Simulation summary

crystal  space group  system  method  remark  result  experiment
SnSSe  C2/m  ε_[010] = +2%, uniaxial  PBEsol0  -  calculated energy gap 1.77 eV  SnSSe (alloy, P-3m1): band gap = 1.59 eV (nanostructure, diffuse reflectance)
stannite Cu₂HgSiTe₄  I-42m  ε_[110] = +1.5%, uniaxial  PW91  -  strain-induced change in total energy 1.066 meV per atom; σ_uniaxial (tensile > 0) 0.826 GPa  -
zirconium monobromide  R-3m  (0001) plane strained biaxially by +1.6%  r2SCAN+rVV10  -  average band velocity magnitude at EF 1.655 10⁵ m/s  -
MgTiO3  Pm-3m  -  PBEsol  -  conduction-band effective mass 0.31 mₑ  -
GaYAs₂  P3m1  -  MACE-MPA-0 (machine-learned potential)  without LO-TO splitting  highest Γ-point phonon frequency 225 cm^-1  -
Mg₃CO  Cmme  16 GPa  PBE  -  calculated energy gap 0.00 eV  -
Co2Pt2PbGe  P-6m2  -  r²SCAN  -  DOS within ~0.2 eV of EF 0.464 states/eV per atom; spin polarisation of the electronic states near the Fermi level -28.44 %; largest on-site spin moment 1.870 μ_B  -
AsP₄TaO₁₀  Pc  -  PBE  -  mass density 3.716 g/cc; mean nearest-neighbour (NN) spacing 1.659 Å; lattice constant a 7.922 Å; b-axis length 9.948 Å; lattice parameter c 6.624 Å; ∠(a, c) of the conventional cell 112.5 deg  -
Ag₆GeCrS₈  Pm  -  HSE06  -  calculated minimum direct band gap 1.057 eV  -
InGa₃Te₂Se₂  P3m1  +2% [0001] uniaxial strain, lateral dimensions fixed  r2SCAN+D3(BJ)-ATM  -  calculated energy gap 0.60 eV  -
hafnia  P3₁21  +4.5% shear, axes [11-20] and [1-100]  PBEsol  -  strain-induced change in total energy 2.412 meV per atom; shearing stress (τ) 0.706 GPa  -
fct CoPt  -  -  AM05  -  DOS within ~0.2 eV of EF 1.109 states/eV per atom; average band velocity magnitude at EF 3.824 10⁵ m/s; spin polarisation of the electronic states near the Fermi level -64.11 %; largest on-site spin moment 1.927 μ_B  ordered moment = 1.7 μB (for Co, on a powder)
YNbO4  P21  -  optB86b-vdW  -  calculated energy gap 2.63 eV  YNbO4 (monoclinic fergusonite, C2/c): band gap = 4.55 eV (powder, UV-vis diffuse reflectance)
Cr₂OSeCl₂  Pmm2  -  rev-vdW-DF2  -  V/N 18.6 Å3/atom  -
TiVGe₂Si₂  F222  using the TiTaGe₂Si₂ cell parameters  r²SCAN  -  mean nearest-neighbour (NN) spacing 2.588 Å; mean bond length between the V site and its 10 nearest neighbours 2.738 Å  -
ZrTiGe₂  Amm2  ε_[100] = -1.5%, uniaxial  PET-OMat-S (machine-learned potential)  -  strain-induced change in total energy 1.475 meV per atom; σ_uniaxial (tensile > 0) -1.708 GPa  -
Pt4SiGe  P-6m2  -  MACE-MPA-0 (machine-learned potential)  without LO-TO splitting  highest Γ-point phonon frequency 252 cm^-1  -
Cd₃ZnTe₄  Pm  -  LDA  -  conduction-band effective mass 0.05 mₑ  -
IrGe  Pnma  (001) plane strained biaxially by -1%  r²SCAN  -  DOS within ~0.2 eV of EF 0.504 states/eV per atom; strain-induced change in total energy 3.239 meV per atom; mean in-plane stress σ∥ (positive = tensile) -3.006 GPa  -
Zn₂Mn₃O₈  C2/m  -  PBEsol  -  V/N 10.1 Å3/atom  -
GaAlAs₂  P3m1  -  PBEsol  without LO-TO splitting  highest Γ-point phonon frequency 354 cm^-1  -
lutetia  P-3m1  using the La₂O₃ cell parameters  PBEsol  -  conduction-band effective mass 0.29 mₑ  -
zinc-blende gallium antimonide  -  -  PBEsol  -  lattice constant a 6.115 Å; mass density 5.563 g/cc; mean nearest-neighbour (NN) spacing 2.648 Å  a = 6.09 Å (cubic, single crystal), density = 5.6137 g/cm³ (single crystal, 298 K)
GaB₅P₆  Cm  (001) plane strained biaxially by +1.5%  MACE-MPA-0 (machine-learned potential)  -  strain-induced change in total energy 5.093 meV per atom; mean in-plane stress σ∥ (positive = tensile) 4.118 GPa  -